According to r2SCAN+rVV10, CoInIrS4 (P2/c) has a magnetic moment of 0.00 μB per atom.

At the r2SCAN meta-GGA level, Na3Cd4VS8 (P-4) shows a shear modulus G of 10 GPa and a modulus of elasticity in tension of 27 GPa.

According to r2SCAN+U, Ni2InGaO5 (C2/m) has a volume per atom of 10.9 Å^3/atom.

At the HSE06 hybrid DFT level, Rb5K4Pt2C4I5 (C2/m) shows a calculated direct band gap of 1.82 eV.

According to r2SCAN meta-GGA, GeBO3 (C2) has a mass per unit volume of 2.81 g/cc and a cohesive energy per atom of 5.71 eV per atom.

According to r2SCAN meta-GGA, AgGaS2 (P2_1/c) has a volume per atom of 21.3 Å^3/atom. Experimentally, AgGaS2 (I-42d) has a volume of 21.15 Å³/atom (diffraction).

At the r2SCAN meta-GGA level, Au2IrO3 (P6/mmm) shows an enthalpy of formation of -0.19 eV per atom.

At the r2SCAN meta-GGA level, LiFe2N2 (P-4m2) shows a volume per atom of 10.0 Å^3/atom.

At the r2SCAN meta-GGA level, Ti6MnGe (Pmmn) shows an enthalpy of formation of -0.18 eV per atom.

According to r2SCAN meta-GGA, a ZrMnGe(112) slab (Pnma) has an E_surf of 1.75 J m⁻².

At the r2SCAN+rVV10 level, CaBiO(PO4) (P21/c) shows a mass per unit volume of 5.14 g/cc, a decomposition energy ΔEd (compound minus competing phases) of 31 meV per atom and a cohesive energy per atom of 5.36 eV per atom.

At the r2SCAN+rVV10 level, PtO2(NO2)(NO3) (P312) shows a magnetic moment of 0.00 μB per atom.

According to r2SCAN meta-GGA, CoAlSi (F-43m) has a mass per unit volume of 4.67 g/cc, a decomposition energy ΔEd (compound minus competing phases) of 106 meV per atom, a cohesive energy per atom of 4.65 eV per atom and a DOS at the Fermi level of 0.62 per eV per atom.

According to r2SCAN+rVV10, AgInGe2As4 (I-4) has a calculated electronic band gap of 0.00 eV.

According to r2SCAN meta-GGA, BaGa5Si3 (Pbcm) has a mass per unit volume of 4.93 g/cc, a decomposition energy ΔEd (compound minus competing phases) of 78 meV per atom, a cohesive energy per atom of 3.56 eV per atom and a DOS at the Fermi level of 0.19 per eV per atom.

According to r2SCAN+U, FeGeVO5 (C2/c) has an energy gain of the most stable altermagnetic configuration over the lowest non-altermagnetic one of -1.0 meV per magnetic atom.

At the G0W0@r2SCAN level, Li4CrSi5N10 (Cm) shows a smallest direct quasiparticle gap from G0W0 on top of r2SCAN of 2.92 eV and a direct QP gap minus fundamental QP gap (G_0W_0 from r2SCAN) of 0.02 eV.

At the r2SCAN+U level, FeCrTi2Si2O10 (C2) shows a mass per unit volume of 3.85 g/cc and a decomposition energy ΔEd (compound minus competing phases) of 44 meV per atom.

At the OFR2 level, FeCo (P4/mmm) shows an enthalpy of formation of 0.05 eV per atom.

According to r2SCAN+U, NiHf2O6 (P-1) has a volume per atom of 11.9 Å^3/atom.

According to r2SCAN+rVV10, cubic perovskite RbPbCl3 (Pm-3m) has an incompressibility of 26 GPa.

According to HSE06 hybrid DFT, CuAsTeSe (P3m1) has a calculated electronic band gap of 0.96 eV.

According to r2SCAN meta-GGA, Lu8O11 (P212121) (no spin) has an enthalpy of formation of -3.69 eV per atom.

At the r2SCAN+U level, NiIn3O6 (P2_1/c) shows an enthalpy of formation of -1.61 eV per atom.

According to r2SCAN+U, CuSi2O5 (Pmma) has an incompressibility of 52 GPa.

According to r2SCAN meta-GGA, Na4LiH5 (Immm) has an enthalpy of formation of -0.30 eV per atom.

At the r2SCAN+U level, NaSr2LaFe2Os2O12 (P4/mmm) shows a largest local moment of 3.85 μ_B, a volume magnetization μ0M of 0.00 T and a FM stabilisation energy against the most favourable competing order of -229 meV per magnetic atom.

At the r2SCAN meta-GGA level, 3C-SiC (F-43m) shows a shear modulus G of 203 GPa and a modulus of elasticity in tension of 469 GPa. In the lab, it shows a shear modulus of 192 GPa (zinc blende (3C, beta), quoted earlier experiment) and a Young's modulus of 400 GPa (β, ceramic).

According to HSE06 hybrid DFT, TlSr4Hf12TaO32 (R-3) has a magnetic moment of 0.00 μB per atom.

At the r2SCAN meta-GGA level, RuIr11 (P-1) shows a magnetic moment of 0.00 μB per atom.

At the r2SCAN meta-GGA level, Al2ZrN3 (R3m) shows a calculated electronic band gap of 0.00 eV.

According to r2SCAN meta-GGA, MoMnIr6 (P-6m2) has an enthalpy of formation of -0.30 eV per atom.